DFT results

hexagonal HfMoN2 (space group P-6) by PET-OMat-S (machine-learned potential) => bulk modulus 274 GPa
trigonal Ga3P2As (space group P3m1) by DFT-LDA => bulk modulus 84 GPa
RuCuGa4 (space group Pmmm) by MACE-MPA-0 (machine-learned potential) => bulk modulus 92 GPa
rock-salt InN, with the lattice vectors of ScN by r²SCAN+SOC => bulk modulus 290 GPa; vs lab value: unstrained InN (rocksalt, Fm-3m): bulk modulus 170 GPa
trigonal GaAlNP (space group P3m1) by DFT-LDA => bulk modulus 112 GPa
wurtzite ZnS (space group P63mc) by PBE+D3(BJ) => bulk modulus 76 GPa; vs lab value: bulk modulus 76 GPa (single crystal)
monoclinic Sc2InYN4 (space group P2/m) by PET-MAD-S 1.6 (machine-learned potential) => bulk modulus 176 GPa
monoclinic Ti2VCN2 (space group C2/m), C2/m ordering by GFN1-xTB (tight binding) => bulk modulus 236 GPa
monoclinic InBAl2Sb4 (space group Pm) by PET-OMat-S+D3(BJ) (machine-learned potential) => bulk modulus 57 GPa
cubic Pt (space group Fm-3m) by r²SCAN => bulk modulus 274 GPa; vs lab value: bulk modulus 288.4 GPa (extrapolated to 0 K)
hexagonal Fe6PtNi (space group P-6m2) by EAM (force field) => bulk modulus 142 GPa
cubic YZn (space group Pm-3m), with the lattice vectors of LaZn by MACE-MPA-0 (machine-learned potential) => bulk modulus 30 GPa; vs lab value: unstrained YZn (Pm-3m): bulk modulus 64.2 GPa (single crystal, from single-crystal elastic constants)